Computed values

| formula | symmetry | experiment | theory | result |
|---|---|---|---|---|
| tetragonal ZnGeN2 (zinc germanium nitride) | P-4m2, No. 115 | ZnGeN2 (Pna21): band gap = 3.2 eV (powder, diffuse reflectance at room temperature) | HSEsol | calculated direct band gap 2.62 eV; mass per unit volume 6.25 g/cm^3; signed distance to the hull of all other phases (positive above) 52 meV/atom |
| tetragonal Ti2TaFe2NiAs3 | I-4m2, No. 119 | - | HSE06 hybrid DFT | calculated direct band gap 1.78 eV |